Simulation summary

crystal & space group & system & experimental value & functional & remark & result \\
\hline
GaAlO$_{3}$ (gallium aluminum oxide) & Cm & -3% equibiaxial strain in (010), other strain components zero & - & DFT-PBE & - & CBM effective mass 0.33 mₑ \\
YScAl$_{2}$N$_{4}$ (yttrium scandium aluminum nitride) & P2/m & - & - & revPBE & - & hole conductivity effective mass (directional harmonic mean) 0.474 mₑ \\
δ-WN & P-6m2 & +3.6% uniaxial strain along [1-100], other dimensions held & - & DFT-PBE & - & mean nearest-neighbour (NN) spacing 2.218 Å; min. N–1NN distance 2.218 Å; longest N–neighbour distance in the first coordination sphere 2.249 Å \\
intermetallic LiCrRu$_{2}$ & Fm$\bar{3}$m & +1% equibiaxial strain in (001), other strain components zero & - & WC & - & computed bandgap 0.00 eV \\
AuCuIn2O4 & C2/m & -2.4% uniaxial strain along [100], other dimensions held & - & DFT-PBEsol & doubtful & hole conductivity effective mass (directional harmonic mean) 1.023 mₑ \\
LuGe$_{2}$ (lutetium germanide) & Cmmm & +2% isotropic strain within the (100) plane & - & DFT-PBEsol & - & electronic DOS in a window of about ±0.2 eV centered on the Fermi energy 0.363 states/eV per atom; strain energy 6.574 meV per atom; average in-plane stress (tensile positive) 2.659 GPa \\
intermetallic FePtPdNi & Pmmm & +2% [001] uniaxial strain & - & PET-OMat-S (machine-learned potential) & - & cell volume per atom 13.7 A^3/atom \\
In2B2N3P & Pmm2 & on the lattice of Ga2B2N3P & - & rSCAN & - & electronic DOS in a window of about ±0.2 eV centered on the Fermi energy 0.226 states/eV per atom \\
NaCaIn3P4 & P-43m & - & - & MS2 & doubtful: it includes the strain energy of another functional's geometry & formation energy from the elements -0.36 eV per atom \\
Hf$_{2}$TiNb$_{4}$N$_{7}$ (hafnium titanium niobium nitride) & Imm2 & under +2.25% shear between [100] and [001] & - & DFT-PBEsol & - & mean nearest-neighbour (NN) spacing 2.150 Å; min. Hf–1NN distance 2.154 Å; longest Hf–neighbour distance in the first coordination sphere 2.203 Å \\
monoclinic CsH$_{2}$PO$_{4}$ & P2$_{1}$/m & +1.5% isotropic strain within the (001) plane & - & PET-MAD-S 1.6 (machine-learned potential) & - & strain energy 1.165 meV per atom; average in-plane stress (tensile positive) 0.825 GPa \\
PdPt$_{3}$Se$_{3}$Te & Pm & - & - & DFT-PBEsol & - & cell volume per atom 22.5 A^3/atom \\
Y$_{3}$C$_{2}$Br & P$\bar{3}$m1 & +1.5% isotropic strain within the (0001) plane & - & optB88-vdW & - & computed smallest valence-to-conduction band gap at the same k-point 0.328 eV \\
K$_{5}$AgTe$_{3}$ (potassium silver telluride) & P$\bar{6}$2m & - & - & PET-MAD-S 1.6 (machine-learned potential) & - & bulk modulus B$_{0}$ 11 GPa \\
CaF2-type NiSi$_{2}$ & - & - & - & MACE-MPA-0 (machine-learned potential) & - & bulk modulus B$_{0}$ 164 GPa \\
PbBr$_{2}$ (lead bromide) & Cmce & +2% isotropic strain within the (001) plane & unstrained PbBr2 (Pnma): volume = 30.34 Å³/atom (diffraction) & r2SCAN+rVV10 & - & cell volume per atom 36.6 A^3/atom \\
CdZn$_{5}$STe$_{5}$ & P3m1 & - & - & SevenNet-l3i5 (machine-learned potential) & - & bulk modulus B$_{0}$ 43 GPa \\
GaAlB$_{2}$N$_{4}$ & P1 & P1 chemical order, 58% hetero-pairs & - & DFT-PBEsol & - & hole conductivity effective mass (directional harmonic mean) 2.027 mₑ; total energy minus that of the Cm configuration in which 54% of pairs are unlike -39.73 meV per atom \\
HfZr2TiO8 & I-42m & +1.6% uniaxial strain along [001] & - & DFT-HSE06 & - & computed bandgap 5.10 eV \\
InAl$_{6}$PAs$_{6}$ & Imm2 & - & - & DFT-PBE & doubtful & CBM effective mass 0.27 mₑ \\
SnSi$_{7}$C$_{8}$ & P3m1 & +0.8% isotropic strain within the (0001) plane & - & HSE06@PBE & - & computed bandgap 1.88 eV \\
LaAlO$_{3}$ (lanthanum aluminum oxide) & Imma & -1% isotropic strain within the (001) plane & - & DFT (LDA) & doubtful & hole conductivity effective mass (directional harmonic mean) 1.003 mₑ \\
MoReS$_{4}$ (molybdenum rhenium sulfide) & - & 2D form, both in-plane lattice constants changed by +3% & - & DFT (LDA) & - & mean nearest-neighbour (NN) spacing 2.369 Å; out-of-plane distance between the outermost atoms 3.156 Å; min. Mo–1NN distance 2.378 Å; longest Mo–neighbour distance in the first coordination sphere 2.441 Å \\
Zr$_{4}$C$_{3}$N & Pm$\bar{3}$m & using the Ti$_{4}$C$_{3}$N cell parameters & - & DFT-PBEsol & - & bulk modulus B$_{0}$ 602 GPa \\